Computed values

PBEsol run on Ti4MoN5 [R-3m], uniaxial strain ε = +3% along [0001] finished: mean transverse strain ε_trans = -0.876 %
PET-OMAD-S (machine-learned potential) run on Zr5Sn3Se [P63/mcm], +1.6% isotropic strain within the (0001) plane finished: atomic volume = 21.4 Å3/atom
PBEsol run on cubic GeSe finished: atomic volume = 21.5 Å3/atom; vs experiment: GeSe (Pnma): volume = 22.57 Å³/atom (diffraction)
PBE+D3(BJ) run on β-tridymite SiO2, -2% isotropic strain within the (11-20) plane finished: atomic volume = 16.9 Å3/atom; vs experiment: unstrained SiO2 (P63/mmc): volume = 15.23 Å³/atom (diffraction)
HSE06@PBE run on ordered Sn0.125Ge0.125Si0.75 [P-42m], uniaxial strain ε = +1.5% along [110] finished: calculated smallest direct gap = 0.657 eV
PBEsol run on W2MoSi6 [C222], +1% isotropic strain within the (010) plane finished: atomic volume = 13.5 Å3/atom
PBE run on Cs2HgO2 [I4/mmm], -2% isotropic strain within the (001) plane finished: out-of-plane strain normal to (001) = 1.480 %
PET-MAD-S 1.6 (machine-learned potential) run on ordered PtSi0.25Ge0.75 [Pm], -1% isotropic strain within the (100) plane finished: atomic volume = 16.0 Å3/atom
PBEsol run on δ-WN [P-6m2], -1.5% biaxial strain in the (0001) plane finished: lattice parameter a = 2.804 Å, lattice constant c = 2.915 Å, calculated density = 16.55 g/cm^3, mean NN distance = 2.178 Å, smallest first-neighbour distance of nitrogen = 2.178 Å, largest N–ligand distance in the first coordination shell = 2.178 Å; vs experiment: unstrained WN (delta, hexagonal, P-6m2): a = 2.893, c = 2.826 Å; unstrained WN (hexagonal, P-6m2): density = 15940 kg/m³
PBE+D3(BJ) run on tsumoite (BiTe), +2.4% biaxial (0001) strain at constant perpendicular cell length finished: energy relative to the unstrained structure = 10.98 meV/atom, mean in-plane stress (negative in compression) = 2.082 GPa
PBE run on Y4CdAs4S [R3m] finished: atomic volume = 32.6 Å3/atom
GW (G₀W₀@PBE) run on ordered In0.25Al0.75As [Cm] finished: calculated smallest direct gap = 2.090 eV
PBEsol run on ordered Sn0.25Si0.75C [P-43m], +1.6% uniaxial deformation along [111], cell otherwise fixed finished: directionally averaged hole effective mass (harmonic mean) = 0.615 m₀, energy relative to the unstrained structure = 4.017 meV/atom, uniaxial stress (+ tensile, − compressive) = 6.777 GPa
HSE06@PBE run on GeSi2N4 [Pm], uniaxial strain ε = +1.5% along [100] finished: calculated smallest direct gap = 5.308 eV
r²SCAN run on Hf2VSe6, sheet finished: D(E) averaged from about 0.2 eV below to about 0.2 eV above E_F = 0.342 states/eV per atom, spin polarization P close to the Fermi level = 70.16 %, maximum site-projected spin moment = 1.421 μ_B
PBE run on Ba3La2Bi3 [P-4m2] finished: atomic volume = 41.7 Å3/atom
PBEsol run on Ru2PtNi [P3m1], -1% biaxial strain in the (0001) plane finished: atomic volume = 13.0 Å3/atom
PBEsol run on WTe2, 2D slab, +1% in-plane biaxial strain finished: conduction band minimum below the vacuum level = 3.69 eV
WC run on SrSiCS, 2D slab (remark: doubtful) finished: work function Φ = 5.01 eV
HSE06@PBE run on SnGe2Si3N8 [Pm] finished: calculated bandgap energy = 3.72 eV
GFN1-xTB (tight binding) run on Ga4NPAs2 [P-42m], Imm2 site ordering, fraction of unlike pairs = 100% finished: atomic volume = 20.5 Å3/atom
LDA run on BiSbSTe2 [R3m], +1% isotropic strain within the (0001) plane finished: energy relative to the unstrained structure = 1.444 meV/atom, mean in-plane stress (negative in compression) = 0.792 GPa
LDA run on SrYGaO4 [I4mm] (remark: doubtful: the pseudopotential, basis or grid may have caused an error) finished: calculated bandgap energy = 3.67 eV
PBE+D3(BJ) run on Al3PAs2 [I-4m2], +0.75% uniaxial strain along [100] finished: atomic volume = 22.1 Å3/atom